| Crystal | Symmetry | Method | Remark | Result | measured |
|---|---|---|---|---|---|
| MnNi$_{3}$TeSe$_{3}$ | R3m, No. 160 | MACE-MPA-0 (machine-learned potential) | - | G$_{VRH}$ 16.52 GPa; Young's modulus (Voigt–Reuss–Hill average) 43.31 GPa; max. Γ phonon freq. (computed cell) 283.3 cm^-1; energy of mixing ΔE$_{mix}$ (reference states: MnNi$_{3}$Se$_{4}$ and MnNi$_{3}$Te$_{4}$, both in space group P$\bar{4}$3m) 2.058 meV per atom; ν$_{H}$ 0.310; v$_{L}$ (polycrystal) 3.125 km s⁻¹ | - |
| BaSr$_{5}$ZrO$_{8}$ | Immm, No. 71 | rigid-ion Morse (force field) | - | G$_{VRH}$ 38.16 GPa; Young's modulus (Voigt–Reuss–Hill average) 96.39 GPa; max. Γ phonon freq. (computed cell) 674.9 cm^-1; energy of mixing ΔE$_{mix}$ (reference states: Sr$_{6}$ZrO$_{8}$ and Ba$_{6}$ZrO$_{8}$, both in space group Fm$\bar{3}$m) 8.280 meV per atom; ν$_{H}$ 0.263; v$_{L}$ (polycrystal) 4.964 km s⁻¹ | - |
| SrIn$_{2}$P$_{2}$ | R$\bar{3}$m, No. 166 | PET-OMAD-S (machine-learned potential) | - | G$_{VRH}$ 36.39 GPa; Young's modulus (Voigt–Reuss–Hill average) 89.07 GPa; elastic constant C$_{11}$ 109.0 GPa; elastic constant C$_{12}$ 25.13 GPa; elastic constant C$_{13}$ 29.20 GPa; elastic constant C$_{33}$ 98.82 GPa | - |
| Lu$_{2}$V$_{3}$O$_{8}$ | C2/m, No. 12 | SevenNet-0 (machine-learned potential) | - | G$_{VRH}$ 46.91 GPa; Young's modulus (Voigt–Reuss–Hill average) 127.7 GPa; max. Γ phonon freq. (computed cell) 614.5 cm^-1; ν$_{H}$ 0.361; v$_{L}$ (polycrystal) 5.684 km s⁻¹; transverse wave speed c$_{T}$ in a polycrystalline solid 2.650 km s⁻¹ | - |
| NbVO$_{5}$ | Pmn2$_{1}$, No. 31 | PET-OMAD-S+D3(BJ) (machine-learned potential) | - | G$_{VRH}$ 29.50 GPa; Young's modulus (Voigt–Reuss–Hill average) 82.39 GPa; max. Γ phonon freq. (computed cell) 988.5 cm^-1; ν$_{H}$ 0.397; v$_{L}$ (polycrystal) 6.444 km s⁻¹; transverse wave speed c$_{T}$ in a polycrystalline solid 2.667 km s⁻¹ | - |
| Sc$_{4}$Zr$_{3}$TiCo$_{8}$ | Pm$\bar{3}$m, No. 221 | SevenNet-0 (machine-learned potential) | - | G$_{VRH}$ 24.26 GPa; Young's modulus (Voigt–Reuss–Hill average) 68.86 GPa; max. Γ phonon freq. (computed cell) 234.5 cm^-1; energy of mixing ΔE$_{mix}$ (reference states: ScTiCo$_{2}$ and ScZrCo$_{2}$, both in space group Fm$\bar{3}$m) 2.925 meV per atom; ν$_{H}$ 0.419; v$_{L}$ (polycrystal) 5.186 km s⁻¹ | - |
| MgZn$_{4}$O$_{5}$ | Immm, No. 71 | PBEsol | - | G$_{VRH}$ 76.72 GPa; Young's modulus (Voigt–Reuss–Hill average) 201.6 GPa; ν$_{H}$ 0.314; v$_{L}$ (polycrystal) 6.699 km s⁻¹; transverse wave speed c$_{T}$ in a polycrystalline solid 3.488 km s⁻¹ | - |
| Co14AgRh | Cm | MACE-MPA-0 (machine-learned potential) | - | G$_{VRH}$ 81.53 GPa; Young's modulus (Voigt–Reuss–Hill average) 213.4 GPa; max. Γ phonon freq. (computed cell) 310.2 cm^-1; energy of mixing ΔE$_{mix}$ (reference states: Co$_{7}$Rh and Co$_{7}$Ag, both in space group Imm2) 11.23 meV per atom; ν$_{H}$ 0.309; v$_{L}$ (polycrystal) 5.647 km s⁻¹ | - |
| Ba$_{2}$SrS$_{3}$ | Immm, No. 71 | PET-MAD-S 1.6 (machine-learned potential) | - | G$_{VRH}$ 29.64 GPa; Young's modulus (Voigt–Reuss–Hill average) 73.47 GPa; ν$_{H}$ 0.239; v$_{L}$ (polycrystal) 4.617 km s⁻¹; transverse wave speed c$_{T}$ in a polycrystalline solid 2.702 km s⁻¹; Θ$_{D}$ (elastic) 283.2 K | - |
| β-copper pyrovanadate | - | r2SCAN | not the ground state | G$_{VRH}$ 30.42 GPa; Young's modulus (Voigt–Reuss–Hill average) 81.06 GPa; maximum local spin moment 0.687 μB; ν$_{H}$ 0.332; v$_{L}$ (polycrystal) 5.588 km s⁻¹; transverse wave speed c$_{T}$ in a polycrystalline solid 2.802 km s⁻¹ | Cu2V2O7 (Fdd2): ordered moment = 0.84 μB (for Cu, 5 K, neutron powder diffraction) |
| Nb$_{2}$FePd | P4/mmm, No. 123 | MACE-MPA-0 (machine-learned potential) | - | G$_{VRH}$ 44.51 GPa; Young's modulus (Voigt–Reuss–Hill average) 123.2 GPa; elastic constant C$_{11}$ 223.5 GPa; elastic constant C$_{12}$ 151.6 GPa; elastic constant C$_{13}$ 139.9 GPa; elastic constant C$_{33}$ 277.6 GPa | - |
| Co$_{2}$PtNi$_{8}$ | C2/m, No. 12 | EAM (force field) | - | G$_{VRH}$ 76.30 GPa; Young's modulus (Voigt–Reuss–Hill average) 201.8 GPa; ν$_{H}$ 0.323; v$_{L}$ (polycrystal) 5.231 km s⁻¹; transverse wave speed c$_{T}$ in a polycrystalline solid 2.678 km s⁻¹; Θ$_{D}$ (elastic) 400.3 K | - |
| Fe$_{6}$Mn$_{2}$Co | R$\bar{3}$, No. 148 | PET-OMat-S (machine-learned potential) | - | G$_{VRH}$ 83.38 GPa; Young's modulus (Voigt–Reuss–Hill average) 214.1 GPa; max. Γ phonon freq. (computed cell) 291.0 cm^-1; energy of mixing ΔE$_{mix}$ (reference states: Fe$_{2}$Co and Fe$_{2}$Mn, both in space group P$\bar{3}$m1) 5.469 meV per atom; ν$_{H}$ 0.284; v$_{L}$ (polycrystal) 5.795 km s⁻¹ | - |
| Ti$_{8}$V$_{4}$PdAu$_{3}$ | Cm, No. 8 | PET-OMAD-S (machine-learned potential) | - | G$_{VRH}$ 77.22 GPa; Young's modulus (Voigt–Reuss–Hill average) 198.6 GPa; max. Γ phonon freq. (computed cell) 306.7 cm^-1; energy of mixing ΔE$_{mix}$ (reference states: Ti$_{2}$VAu and Ti$_{2}$VPd, both in space group Ama2) 0.501 meV per atom; ν$_{H}$ 0.286; v$_{L}$ (polycrystal) 5.408 km s⁻¹ | - |
| BeCd$_{4}$Te$_{5}$ | Imm2, No. 44 | SevenNet-l3i5 (machine-learned potential) | - | G$_{VRH}$ 13.72 GPa; Young's modulus (Voigt–Reuss–Hill average) 36.66 GPa; ν$_{H}$ 0.337; v$_{L}$ (polycrystal) 3.197 km s⁻¹; transverse wave speed c$_{T}$ in a polycrystalline solid 1.587 km s⁻¹; Θ$_{D}$ (elastic) 164.6 K | - |
| TiPtPdAu | I$\bar{4}$m2, No. 119 | EAM (force field) | - | G$_{VRH}$ 33.46 GPa; Young's modulus (Voigt–Reuss–Hill average) 94.29 GPa; elastic constant C$_{11}$ 192.7 GPa; elastic constant C$_{12}$ 148.0 GPa; elastic constant C$_{13}$ 169.6 GPa; elastic constant C$_{33}$ 210.2 GPa | - |